DFT results

Compound	Space group	Method	Remark	Result	lab value
LaNiPtSb2	P4/nmm	DFT-r2SCAN	-	La 5d electron count per atom (filled states) 2.2; band center ε_5d − E_F of occupied La states -2.88 eV; La 4f electron count per atom (filled states) 0.2; band center ε_4f − E_F of occupied La states -1.91 eV; Ni 3d electron count per atom (filled states) 8.9; band center ε_3d − E_F of occupied Ni states -2.19 eV	-
MnCo3B4	Pm	DFT-r2SCAN	-	electronic DOS at the Fermi energy 0.44 per eV per atom	-
YScAsTe	R3m	r²SCAN+rVV10	-	distance between the nearest scandium and arsenic atoms 2.69 Å; distance between the nearest yttrium and arsenic atoms 2.86 Å; distance between the nearest scandium and tellurium atoms 3.00 Å	-
Ga3PPt4Sr2	P-4m2	DFT-r2SCAN	-	ε′(633 nm) -9.0; absorptive part ε_2 of the complex permittivity for 633 nm light 17	-
CuK4NaO2S	P4/mmm	r²SCAN+rVV10	-	m_e* in the ab plane 0.88 mₑ; electron effective mass along c 0.49 mₑ	-
La2Ru2Sn	C2/c	DFT-r2SCAN	-	ΔE_f -0.48 eV atom⁻¹	-
GaMn2Pt3	C2/m	DFT-r2SCAN	-	distance between the nearest manganese and platinum atoms 2.67 Å; distance between the nearest platinum and gallium atoms 2.67 Å	-
Sc3Pd5Zn	P63/mcm	DFT-r2SCAN	-	imaginary part of the interband dielectric function at 0.5 eV 93; imaginary part of the interband dielectric function at 0.75 eV 49; imaginary part of the interband dielectric function at 1 eV 27; imaginary part of the interband dielectric function at 1.25 eV 15; imaginary part of the interband dielectric function at 1.5 eV 11; imaginary part of the interband dielectric function at 2 eV 11	-
Bi2K3Te6Y	C2/m	r²SCAN+rVV10	-	Te 5s electron count per atom (filled states) 1.8; occupied Te 5s band centre relative to the VBM -9.84 eV; Te 5p electron count per atom (filled states) 4.8; occupied Te 5p band centre relative to the VBM -1.34 eV	-
Ag8AlMg2	Immm	DFT-r2SCAN	-	unscreened Drude plasma frequency ħω_p 6.25 eV; minimum unscreened plasma energy over polarizations 4.78 eV; lowest bulk plasmon energy 7.41 eV; −Re(ε)/Im(ε) at a wavelength of 633 nm 3.0; α_s (opaque sample) 18 %; VLT (10 nm film) 41 %	-
C5Ca4Co2Ni	C2/m	DFT-r2SCAN	-	elastic tensor component C11 141 GPa; elastic tensor component C12 32.7 GPa; elastic tensor component C13 100 GPa; elastic tensor component C22 176 GPa; elastic tensor component C23 41.7 GPa; elastic tensor component C33 120 GPa	-
CrTi	P2_1/m	DFT-r2SCAN	-	electronic DOS at the Fermi energy 0.67 per eV per atom	-
Mn3C	Pnma	DFT-r2SCAN	metallic, and in good metals electrons carry most of the heat	bulk modulus divided by modulus of rigidity 1.34; v_l 5.80 km s⁻¹; transverse sound velocity 3.55 km s⁻¹; Debye-averaged speed of sound 3.91 km s⁻¹; Debye temperature 528 K; lower limit of lattice thermal conductivity 1.5 W/mK	-
GeLi3S8Sc3	R-3m	DFT-r2SCAN	-	conduction-band density-of-states effective mass 0.32 mₑ; effective density of states for electrons at T = 300 K 4.5e+18 cm^-3; energy offset of the second conduction band from the first 1.69 eV; hole effective mass 0.73 mₑ; hole DOS effective mass 2.3 mₑ; effective density of states for holes at T = 300 K 9e+19 cm^-3	-
cotunnite-type SnCl2	Pnma	r²SCAN+rVV10	-	ΔE_f -1.22 eV atom⁻¹	formation enthalpy = -325.1 kJ/mol (298 K, tabulated standard enthalpy of formation)
GaNbNi2	P6_3/mmc	DFT-r2SCAN	-	total magnetic moment per atom 0.05 μB per atom	-